The (11-20) surface of GeSi2 (P3m1) (5.9 Å film, hydrogen-capped) was studied in GGA-PBE, where its calculated lowest direct band-gap energy E_dir equals 1.504 eV.

A two-dimensional (2D) nanosheet of Bi1 I1 Te1 (P3m1) (1 layer) was studied in PBE+D3(BJ), where its calculated lowest direct band-gap energy E_dir equals 2.000 eV. As measured, bulk Bi1 I1 Te1 (P-3m1) has a band gap of 0.38 eV.

The (11-20) surface of GeSiCSn (P3m1) (3.7 Å film) was studied in GGA-PBEsol, where its calculated lowest direct band-gap energy E_dir equals 0.770 eV.

The (100) facet of ordered Ge0.5Sn0.5O2 (Cmmm) (9.8 Å film) was studied in HSE06@PBE, where its calculated lowest direct band-gap energy E_dir equals 1.946 eV.

Within GGA-PBE, γ-SnF2 (P41212) is found to have a calculated lowest direct band-gap energy E_dir of 3.798 eV.

The (110) facet of ordered Sn0.5Si0.5O2 (I4_1/amd) (9.3 Å film) was studied in revPBE+D3(BJ), where its calculated lowest direct band-gap energy E_dir equals 1.670 eV.

Within HSE, the (10-10) facet of ordered Sc0.5Al0.5N (R-3m) (5.3 Å film) is found to have a calculated lowest direct band-gap energy E_dir of 1.744 eV.

Bi1 Li3 (P6_3/mmc) was studied in HSE, where its calculated lowest direct band-gap energy E_dir equals 1.372 eV.

A two-dimensional (2D) nanosheet of ordered WS1.5Se0.5 (Cm) (3 layers) was studied in HSE, where its calculated lowest direct band-gap energy E_dir equals 1.824 eV.

Within r²SCAN, ordered Sr0.5Ca0.5Zn2P2 (C2/m) is found to have a calculated lowest direct band-gap energy E_dir of 1.345 eV.

Within PBE0@PBE, the (11-20) facet of Ba2 Cl2 P1 Rb1 (P-6m2) (8.9 Å film) is found to have a calculated lowest direct band-gap energy E_dir of 2.205 eV.

The (11-20) facet of Br1 Cd1 N1 Zn1 (R3m) (5.2 Å film) was studied in SCAN, where its calculated lowest direct band-gap energy E_dir equals 1.230 eV.

KNaI2 (R-3m) was studied in HSEsol, where its calculated lowest direct band-gap energy E_dir equals 4.726 eV.

Within HSE, wurtzite GaAs (P6_3mc) is found to have a calculated lowest direct band-gap energy E_dir of 1.282 eV. Experiment gives GaAs (F-43m) a band gap of 1.35 eV (direct).

A two-dimensional (2D) nanosheet of B1 N1 (P-6m2) (3 layers) was studied in GGA-PBE, where its calculated lowest direct band-gap energy E_dir equals 4.542 eV. In the lab, B1 N1 (hexagonal (h-B1 N1), P63/mmc) shows a smallest direct gap of 6.4 eV (film, 300 K, photocurrent spectroscopy).

Within PBE+D3(BJ), a two-dimensional (2D) nanosheet of ordered Hf0.75Ti0.25S2 (P2/m) (1 layer) is found to have a calculated lowest direct band-gap energy E_dir of 0.621 eV.

Within GGA-PBE, the (100) surface of tetragonal SrTiO3 (I4/mcm) (8.3 Å film) is found to have a calculated lowest direct band-gap energy E_dir of 2.393 eV. In the lab, bulk SrTiO3 (I4/mcm) shows a band gap of 3.2 eV (single crystal, 4.2 K, spectroscopic ellipsometry).

A sheet of SnHfO3 (R-3) (1 layer) was studied in HSE06@PBE, where its calculated lowest direct band-gap energy E_dir equals 5.006 eV.

Cl1 Li4 P1 (R-3m) was studied in PBE0@PBE, where its calculated lowest direct band-gap energy E_dir equals 2.147 eV.

Within r²SCAN, the (100) facet of ordered AlP0.8As0.2 (Imm2) (5.8 Å film) is found to have a calculated lowest direct band-gap energy E_dir of 0.809 eV.

The (11-20) facet of Al2 Ga1 P3 (P3m1) (3.8 Å film) was studied in GGA-PBEsol, where its calculated lowest direct band-gap energy E_dir equals 2.278 eV.

Within MS2, the (001) facet of scheelite-type PbWO4 (I4_1/a) (8.9 Å film) is found to have a calculated lowest direct band-gap energy E_dir of 3.201 eV. Measurements on bulk PbWO4 (scheelite, I41/a) find a band gap of 3.9 eV.

Within r²SCAN+rVV10, PbSnTe2 (C2/m) is found to have a calculated lowest direct band-gap energy E_dir of 0.530 eV.

Within HSE06@PBE, the (10-10) facet of Mg1 S1 (P6_3mc) (10.5 Å film) is found to have a calculated lowest direct band-gap energy E_dir of 1.368 eV.

The (010) facet of Al1 As3 Ga2 (Imm2) (18.1 Å film) was studied in PBE0@PBE, where its calculated lowest direct band-gap energy E_dir equals 2.580 eV.

NaLiS2 (C2/m) was studied in HSE06@PBE, where its calculated lowest direct band-gap energy E_dir equals 2.764 eV.

The (110) facet of zinc-blende BeS (F-43m) (10.3 Å film) was studied in HSE06@PBE, where its calculated lowest direct band-gap energy E_dir equals 4.500 eV.

Within HSE03, the (100) facet of Ag1 Br1 Cl3 Li3 (I4mm) (7.8 Å film) is found to have a calculated lowest direct band-gap energy E_dir of 4.639 eV.

Within GLLB-SC, a two-dimensional (2D) nanosheet of Bi2 S3 (R-3m) (2 layers) is found to have a calculated lowest direct band-gap energy E_dir of 1.777 eV. Experimentally, Bi2 S3 (Pnma) has a smallest direct gap of 1.7 eV (electrodeposited film).

Within HSE06@PBE, α-CaF2 is found to have a calculated lowest direct band-gap energy E_dir of 9.746 eV. As measured, it has a smallest direct gap of 11.7 eV (fluorite, single crystal, Γ15-Γ1 interband transition, above exciton peak, reflection spectra).

The (010) facet of Cd2 S2 Se1 Zn1 (Imm2) (6.1 Å film) was studied in SCAN, where its calculated lowest direct band-gap energy E_dir equals 2.017 eV.

The (010) facet of H-LaBO3 (5.1 Å film) was studied in HSE, where its calculated lowest direct band-gap energy E_dir equals 5.300 eV.